Simulation summary

compound; space group; case; method; remark; average volume per atom [Å3/atom]; measured
hexagonal SnMnScN; P-6m2; -; r2SCAN; -; 16.1; -
tetragonal ordered Mg0.5Cd0.5Y3Sn2; P4/mmm; -; r2SCAN; -; 26.8; -
rock-salt CdO; -; -; PBEsol; -; 12.9; volume 12.95 Å³/atom (diffraction)
Ti3Co5Al4; Pmm2; -; EAM (force field); doubtful: it relaxed to a cell whose proportions differ from the given one's by over 8%; 14.5; -
trigonal RhIrCaO6; P-31m; -; SevenNet-l3i5 (machine-learned potential); -; 13.1; -
rhombohedral Al3BP4; R3m; -; r2SCAN; -; 18.3; -
triclinic C26H34N4; P-1; at 1 GPa; rVV10; doubtful: the cell isn't fully relaxed; 7.5; C26H34N4 (P-1) at ambient pressure: volume 8.30 Å³/atom (173 K, diffraction)
Hf4CrCN4; I4mm; -; SevenNet-l3i5 (machine-learned potential); -; 11.6; -
cubic AsTe; Fm-3m; uniaxial [001] strain of -0.5%; HISS+SOC; -; 25.0; -
trigonal Re2NbS4Se2; P3m1; -; BEEF-vdW; -; 21.5; -
tetragonal Ga4AuPt3Sr2; P-4m2; -; r2SCAN; -; 20.2; -
triclinic tetrathiafulvalene (C6H4S4); -; -; rVV10; -; 14.1; volume 14.46 Å³/atom (100 K, diffraction)
Hf2NbC2N; Imm2; -; HSE06; -; 11.7; -
rhombohedral GaAuPdBa; R3m; -; HSE06; -; 25.0; -
Pd5AuBi; P4/mmm; -; SCAN; -; 17.5; -
La3LuSc2O9; P3m1; -1% biaxial strain in the (0001) plane; r2SCAN; -; 13.9; -
GaAl5P4As2; Cm; -2% biaxial strain in the (001) plane; LDA; -; 20.2; -
orthorhombic HgBeC2N4; C222; -; PBEsol; -; 13.0; -
orthorhombic AgAuLa2Mg4; Amm2; ordered Amm2 structure with 44% unlike-atom pairs; r2SCAN; -; 24.9; -
GeBi2Se2Te2; R-3m; -; r2SCAN+rVV10; -; 28.2; -
hexagonal Pt3Ti3Si2Ge; P-6; -; r2SCAN; -; 15.1; -
PdNi5Te6Se2; R3m; +2% biaxial strain in the (0001) plane; SevenNet-0 (machine-learned potential); -; 21.8; -
tetragonal GaTa2; I4/mmm; -; PET-OMat-S (machine-learned potential); -; 17.3; -
trigonal InAg6Ba2; P-3m1; -; r2SCAN; -; 25.0; -
CuHgInTe3; Cm; -; MACE-MPA-0 (machine-learned potential); -; 33.2; -
orthorhombic In2SnSe2Te2; Imm2; -; PET-MAD-S 1.6 (machine-learned potential); -; 29.6; -
monoclinic In2Te5; C2/m; -; PBEsol; -; 30.7; In2Te5 (C2/c): volume 35.19 Å³/atom (diffraction)
hexagonal CrTiP; P-62m; (0001) plane strained biaxially by +2.4%; PET-OMat-S (machine-learned potential); -; 13.2; unstrained CrTiP (P-62m): volume 12.96 Å³/atom (diffraction)
rhombohedral SrGeH6; R-3m; -; SOGGA; -; 9.8; -
trigonal VSiC2; P3m1; uniaxial [11-20] strain of -0.5%; PBEsol; -; 10.8; -
Sn2TiSSe5; P3m1; -; r2SCAN+rVV10; -; 24.6; -
trigonal ordered In0.5Al0.5Sb0.5As0.5; P3m1; -; LDA; -; 27.9; -